DFT results

Experiment gives Ag3AsS3 (R3c) a formation enthalpy of -111.3 kJ/mol (powder, 298 K, high-temperature reaction calorimetry).
Task: estimate the SevenNet-0 (machine-learned potential) result for Ag3AsS3 (space group R3c) (remark: doubtful: it relaxed to a cell whose proportions differ from the given one's by over 8%).
Answer: formation energy -0.11 eV/atom

Q: What does PET-OMAD-S (machine-learned potential) give for Ga2N3Sc (space group P3m1)?
A: The formation energy is -0.93 eV/atom.

Task: estimate the PET-MAD-S 1.6+D3(BJ) (machine-learned potential) result for CGe2Si2Sn (space group P3m1).
Answer: formation energy 0.23 eV/atom

Task: estimate the PET-OMat-S (machine-learned potential) result for Al3Ru (space group R-3m).
Answer: formation energy -0.23 eV/atom

Q: What does MACE-MPA-0 (machine-learned potential) give for Br6Cs2Os (space group Fm-3m)?
A: The formation energy is -1.12 eV/atom.

Q: What does AM05 give for ThSbSe (space group P4/nmm)?
A: The formation energy is -1.29 eV/atom.

Task: estimate the GGA-PBE result for AsNb3P2 (space group Cm) (Cm ordering, 50% unlike pairs).
Answer: formation energy -0.90 eV/atom

Q: What does PET-MAD-S 1.6 (machine-learned potential) give for TiMoS5 (space group Pmn21) (remark: doubtful: it relaxed to a cell whose proportions differ from the given one's by over 8%)?
A: The formation energy is -0.68 eV/atom.